[MVS] TaFeTe2 (P3m1), spins parallel: computed band gap = 0.0 eV
[GW (G0W0@r2SCAN)] triclinic GaInZnSe3Te (P1, no. 1), P1 site ordering, fraction of unlike pairs = 100%: computed band gap = 2.2 eV
[HSEsol] kesterite CZTSe (I-4, no. 82), +4.5% [100]/[001] shear strain: computed band gap = 0.6 eV; vs measured: unstrained Cu2ZnSnSe4 (tetragonal (kesterite or stannite), I-4): band gap = 0.93 eV (300 K, spectroscopic ellipsometry)
[DFT-r2SCAN] PbSnSeTe (P4mm), +3% uniaxial strain along [001], other dimensions held: computed band gap = 0.2 eV
[vdW-DF2] tetragonal antimony oxybromide (P4/nmm, no. 129): computed band gap = 1.6 eV
[DFT (LDA)] rhombohedral AlGa3BAs5 (R3m, no. 160), cell parameters taken from Ga3AlBP5: computed band gap = 0.3 eV
[DFT-HSE06] monoclinic Bi4HgZnRb4Cs4 (C2/m, no. 12): computed band gap = 0.8 eV
[DFT-PBEsol] rhombohedral AgCu2Hf3S8 (R-3m, no. 166): computed band gap = 0.0 eV
[DFT-HSE06] orthorhombic Pb6Pt2SrBa (Amm2, no. 38), cell parameters taken from BaSrPt2Sn6: computed band gap = 0.0 eV
[N12-SX] monoclinic SnHgAs (C2, no. 5): computed band gap = 0.0 eV
[DFT-HSE06] Li3SbO4 (I4/mmm), on the lattice of Li3UO4: computed band gap = 3.0 eV
[DFT-r2SCAN] rhombohedral lithium hydroxide (R3m, no. 160): computed band gap = 5.5 eV
[AM05] monoclinic Ca2Si3O8 (C2/m, no. 12), (001) plane strained biaxially by +1%, remaining dimensions unchanged: computed band gap = 4.3 eV
[DFT-PBEsol] monoclinic Al4CdAs2P2S (Pm, no. 6), (001) plane strained biaxially by +1.5%, remaining dimensions unchanged: computed band gap = 1.4 eV
[DD-RSH-CAM] rock-salt YN (Fm-3m), +1.5% uniaxial strain along [001]: computed band gap = 1.1 eV; vs measured: unstrained YN (Fm-3m): band gap = 1.5 eV
[r2SCAN+D3(BJ)] monoclinic C3FN (P2_1/m, no. 11), under an applied pressure of 3 GPa: computed band gap = 4.2 eV
[DFT-HSE06] rhombohedral Al4Ni2PtNb (R3m, no. 160): computed band gap = 0.0 eV
[DFT (LDA)] La3TaS7 (Cmcm), +3% biaxial strain in the (001) plane: computed band gap = 1.1 eV
[HSE06+D3(BJ)] monoclinic C4Br6 (C2/m, no. 12): computed band gap = 4.4 eV
[DFT-HSE06] orthorhombic Al2Ga2InP5 (C222, no. 21): computed band gap = 2.3 eV
[DFT-HSE06] orthorhombic Zn4CdS2Se3 (Imm2, no. 44), (100) plane strained biaxially by -3%, remaining dimensions unchanged: computed band gap = 2.5 eV
[DFT-r2SCAN] Pb5Ge3O8 (I4mm): computed band gap = 1.3 eV
[r2SCAN+D3(BJ)] monoclinic AsOF (P2_1/c, no. 14): computed band gap = 4.5 eV
[HISS] Hf2Cu2PbSiAs2 (P-4m2): computed band gap = 0.0 eV
[DFT-PBEsol] rhombohedral TlBa2SbO6 (R-3, no. 148): computed band gap = 0.7 eV
[DFT (LDA)] rhombohedral Ag3K3SbAs (R3m, no. 160), under an applied pressure of 3 GPa: computed band gap = 1.0 eV
[DFT-PBEsol] monoclinic ZnSr2N2O8 (C2/m, no. 12): computed band gap = 3.2 eV
[DFT-r2SCAN] tetragonal Sn2YNaO6 (P4/mmm, no. 123): computed band gap = 2.5 eV
[rev-vdW-DF2] Ti3Sn2S3Se7 (P3m1): computed band gap = 0.0 eV
[DFT-HSE06] orthorhombic manganese tetraboride (Immm, no. 71): computed band gap = 0.0 eV
[DFT (LDA)] monoclinic Zn3Sr2BaO6 (C2, no. 5): computed band gap = 2.3 eV
[TM] Sc6Ru3Pd2 (Immm): computed band gap = 0.0 eV